First-principles data

1. Fe2PdPt [P4mm, No. 99]: DFT (LDA) DOS near EF (about ±0.2 eV) 0.851 states/eV per atom, mean magnitude of the group velocity on the Fermi surface 3.356 10⁵ m/s, electron spin polarization in an energy window around EF -42.18 %, largest local spin magnetic moment μ_spin 2.839 μ_B
2. wurtzite InP [P6_3mc, No. 186], -3% (11-20) biaxial strain: HSE06@PBE theoretical direct band gap 1.540 eV; vs experimental value: InP (P63mc): band gap = 1.42 eV (nanostructure, 300 K, photoluminescence)
3. HfS4Sn [Cmmm, No. 65]: rSCAN DOS near EF (about ±0.2 eV) 0.035 states/eV per atom
4. N6Ta5 [P6_3/mcm, No. 193], +2% biaxial strain parallel to (0001), zero out-of-plane strain: DFT-PBEsol mean NN distance 2.162 Å, d_min(N–first shell) 2.148 Å, largest N–ligand distance in the first coordination shell 2.205 Å
5. alpha-cristobalite SiO2 [P41212], -0.5% uniaxial strain along [001]: non-SCC DFTB (tight binding) strain energy per atom 0.040 meV per atom, applied uniaxial stress (σ > 0 for tension) -0.185 GPa
6. Cd3S2Se [P31m, No. 157]: DFT (LDA) directionally averaged hole effective mass (harmonic mean) 0.211 m₀
7. CuAu-ordered AlGaN2: HSE06@PBE theoretical band gap 3.94 eV
8. GeSi3Ti3Zr [Pm, No. 6], -0.75% (010) biaxial strain: PW91 DOS near EF (about ±0.2 eV) 0.287 states/eV per atom
9. Se2Zr [P-3m1, No. 164], +2% axial strain in the [1-100] direction: GFN1-xTB (tight binding) (remark: doubtful: it relaxed to a cell whose proportions differ from the given one's by over 8%; without LO-TO splitting) highest optical phonon frequency at Γ 183 cm⁻¹
10. Cu [Fm-3m, No. 225], +2% axial strain in the [111] direction: EAM (force field) volume per atom 11.9 Å^3/atom; vs experimental value: unstrained Cu (Fm-3m): volume = 11.83 Å³/atom (diffraction)
11. Bi3GeInTe7 [P3m1, No. 156]: rVV10 volume per atom 34.1 Å^3/atom
12. RbN2 [I4/mmm]: DFT-r2SCAN (remark: without LO-TO splitting) highest optical phonon frequency at Γ 2003 cm⁻¹